Calculated properties

[hybrid DFT (HSE06)] CaAuAs (Cmcm, No. 63): theoretical band gap Eg = 0.00 eV
[RS-DDH] Cs2TiSe3 (Cmcm, No. 63): theoretical band gap Eg = 2.29 eV
[hybrid DFT (HSE06)] Y2TaNbSi2 (P-4m2): theoretical band gap Eg = 0.00 eV
[evGW@r2SCAN] Ba2GaTaO6 (Fm-3m, No. 225): theoretical band gap Eg = 6.28 eV
[hybrid DFT (HSE06)] SrAgBi (I41md, No. 109), under 1 GPa: theoretical band gap Eg = 0.00 eV
[GW (G0W0@r2SCAN)] MgBe2N2 (P-3m1, No. 164): theoretical band gap Eg = 5.95 eV
[hybrid DFT (HSE06)] SrCuPb (I41md, No. 109): theoretical band gap Eg = 0.00 eV
[PBEsol+DMFT] TiNiCuAl (P-6m2, No. 187): theoretical band gap Eg = 0.00 eV
[DFT (LDA)] BeZnTe2 (R3m, No. 160), (0001) in-plane biaxial strain of +4.5%, no out-of-plane cell relaxation: theoretical band gap Eg = 1.60 eV
[hybrid DFT (HSE06)] Zn2TiSnO6 (R3, No. 146), cell parameters taken from Zn2TiGeO6: theoretical band gap Eg = 4.81 eV
[GW (G0W0@HSE06)] hexagonal MoSi2: theoretical band gap Eg = 0.27 eV
[revTPSS] CsRbMg3SiAs4 (P2): theoretical band gap Eg = 1.18 eV
[hybrid DFT (HSE06)] Ca6ZrO8 (Fm-3m): theoretical band gap Eg = 5.77 eV
[rSCAN] MoB (I41/amd, No. 141): theoretical band gap Eg = 0.00 eV [lab value: band gap = 0 eV (α, metallic, no gap)]
[rev-vdW-DF2] LaCuTe (P-6m2, No. 187), cell parameters taken from LaPdTe: theoretical band gap Eg = 0.00 eV
[HSE06@PBE] ilmenite-type MgGeO3: theoretical band gap Eg = 5.73 eV [lab value: MgGeO3 (Pbca): optical gap = 5.68 eV (polycrystal, 295 K, diffuse reflectance)]
[HISS] V2CuC (R-3m, No. 166), cell parameters taken from V2RhC: theoretical band gap Eg = 0.00 eV
[TASK] ordered CdSe0.25Te0.75 (Amm2, No. 38): theoretical band gap Eg = 1.61 eV
[HSE06+D3(BJ)] Zr2Pt2Se7Te (P3m1, No. 156), +0.5% [1-100] uniaxial strain: theoretical band gap Eg = 0.00 eV
[hybrid DFT (HSE06)] CdS (P3221, No. 154): theoretical band gap Eg = 1.73 eV [lab value: CdS (phase not stated): band gap = 2.42 eV (direct, bulk)]
[HSE06+D3(BJ)] Y4TeSe3At4 (Cm, No. 8): theoretical band gap Eg = 2.36 eV
[HSE12] AlMoPt6 (P4/mmm, No. 123): theoretical band gap Eg = 0.00 eV
[TASK] In3GaTe2SeS (Cm, No. 8), applied [001]–[010] shear of +4.5%: theoretical band gap Eg = 1.47 eV
[hybrid DFT (HSE06)] cubic Cs2NaAlF6 (Fm-3m), -1% biaxial strain in the (001) plane: theoretical band gap Eg = 9.04 eV